[r²SCAN+D4] AlTi4N3 MAX phase: unit-cell parameter a = 2.972 angstrom, c-axis length = 23.335 angstrom [measured: a = 2.991, c = 23.4 Å (hexagonal)]
[GGA-PBEsol] bcc Fe (Im-3m): unit-cell parameter a = 2.787 angstrom [measured: a = 2.866 Å (α)]
[PBE+U] Zn2MoO4(SeO3) (P21): theoretical band gap Eg = 3.81 eV
[vdW-DF2] matlockite-type BaClF (P4/nmm): C33 = 61.6 GPa, C44 = 18.7 GPa, C66 = 22.5 GPa [measured: C33 = 65.6 GPa (sound velocities), C44 = 20.4 GPa (sound velocities), C66 = 23.8 GPa (sound velocities)]
[BLYP] fergusonite LaNbO4: static dielectric constant κ = 17.6 [measured: static permittivity = 19.3 (ceramic, microwave frequency)]
[r²SCAN with independent particles and HSE06's gap, at 589 nm] La2MgTiO6 (P21/c), on the r2SCAN structure: index of refraction = 2.16, linear birefringence = 0.0278
[HSE] pyrite-type MnSe2: theoretical direct gap Eg^dir = 1.99 eV
[GGA-PBE] B2 YMg (Pm-3m): ΔEf = -0.11 eV/atom [measured: formation enthalpy = -25.2 kJ/mol (powder)]
[B3LYP] Ni2ZrSn (Fm-3m): unit-cell parameter a = 6.337 angstrom [measured: a = 6.27 Å (MnCu2Al type (Heusler), X-ray powder diffraction)]
[PBE+U, Reuss's bound, as under hydrostatic pressure] PdCrO2 (R-3m): K0 = 157 GPa
[r²SCAN+U, Reuss's bound at 300 K] CoPdO2 delafossite: K0 = 211 GPa [measured: bulk modulus = 224 GPa (delafossite, 3rd-order Birch-Murnaghan fit, high-pressure XRD)]
[HSEsol] α-Li2IrO3 (C2/m) (remark: in its own antiferromagnetic order): net spin moment = 0.00 Bohr magnetons per atom
[r²SCAN0] Sr2SnSe5 (P21212), using the r2SCAN-rVV10 relaxed structure: theoretical band gap Eg = 2.59 eV
[vdW-DF-cx] perovskite NdScO3: C33 = 283 GPa, C44 = 86.9 GPa, C66 = 104 GPa
[optB86b-vdW] RbSb (P212121): ΔEf = -0.47 eV/atom [measured: formation enthalpy = -100 kJ/mol (298.15 K, National Bureau of Standards selected value)]
[GGA-PBEsol] olivine Mg2SiO4: unit-cell parameter a = 10.213 angstrom, cell length b = 5.990 angstrom, c-axis length = 4.765 angstrom [measured: a = 10.203, b = 5.982, c = 4.752 Å (295 K, diffraction, on the paper's own axes)]